First-principles data

NaCl-type YSe, external pressure of 1 GPa by r2SCAN → density of states within about 0.2 eV of the Fermi level 0.487 states/eV per atom, mean Fermi velocity 8.669 10⁵ m/s
TiTaRuAl (P4mm, #99) by r2SCAN → theoretical band gap 0.0 eV
hexagonal antiperovskite Ba3NBi by PBE (remark: without LO-TO splitting) → top optical phonon 426 cm⁻¹
NaCl-type CsI, +2% (111) biaxial strain by PET-MAD-S 1.6+D3(BJ) (machine-learned potential) → energy relative to the unstrained cell 1.226 meV/atom, mean in-plane stress, positive in tension 0.190 GPa
MgSnS2 (P4mm) by HSE06@PBE → theoretical smallest direct gap 2.127 eV
MgLaLuO4 (I4mm), at 6 GPa by PBEsol → change in volume -3.580 %
PdIrGe (P63/mmc), at 16 GPa by SCAN → theoretical band gap 0.0 eV
MgScSe2I (P2/m, #10), using the MgAlSe2I cell parameters by B3LYP → theoretical band gap 2.4 eV
LaYAl2O6 (R32), -1.5% biaxial strain in the (0001) plane by PBE → lattice constant a 5.282 Å, lattice constant c 13.10 Å, density 5.947 g/cm³, mean distance to the nearest neighbour 1.985 Å, shortest distance from O to its first shell of neighbours 1.890 Å, longest distance from O to its first shell of neighbours 1.912 Å
SnCdSSe (Pm), -3% biaxial strain in the (001) plane by rev-vdW-DF2 → longest distance from S to its first shell of neighbours 3.119 Å, strain normal to the (001) plane 1.420 %
L21 TmAu2In by PBEsol → lattice constant a 6.883 Å, density 13.81 g/cm³, mean distance to the nearest neighbour 2.980 Å [experiment: a = 6.856 Å]
HfSnS4 (P-3m1, #164), biaxially strained by +1.6% in the (0001) plane, cell otherwise fixed by PBE+D3(BJ) (remark: without LO-TO splitting) → top optical phonon 344 cm⁻¹